tetragonal PdB [P4/nmm] by GGA-PBEsol (remark: doubtful: the k-mesh, or the interpolation on it, may be too coarse) → electronic DOS in a window of about ±0.2 eV centered on the Fermi energy 0.252 states/eV per atom, average Fermi velocity 4.634 10⁵ m/s
triclinic Hf2S4BrCl3 [P1] by r2SCAN+D3(BJ) (remark: doubtful) → electron effective mass m* 2.67 m0
rhombohedral BiK2LiCl6 [R3] by GGA-PBEsol → bulk modulus K 20 GPa
orthorhombic V2Zn3O8 [Cmce] by LDA+U → calculated band gap 3.04 eV; vs observed: band gap 2.96 eV (powder, UV-vis absorption edge with integrating sphere)
cubic CuS [F-43m] by r²SCAN → electronic DOS in a window of about ±0.4 eV centered on the Fermi energy 0.756 states/eV per atom, Γ-point frequency of the computational cell's topmost phonon branch 303.2 cm⁻¹
tetragonal AlCuRu2 [P4/mmm] by PET-OMAD-S (machine-learned potential) → elastic stiffness c44 149.6 GPa, isotropic Poisson ratio (VRH) 0.322, longitudinal sound speed in the polycrystalline material 5.908 km s⁻¹, polycrystalline shear wave velocity 3.025 km s⁻¹, ΘD (elastic) 431.9 K
monoclinic PbLi2GeS3Se [Cm] by HSE06 → volume 21.8 Å3/atom
trigonal InRaO6I [P312] by LDA → average high-frequency dielectric constant 3.425, long-wavelength refractive index n∞ averaged over polarisation directions 1.851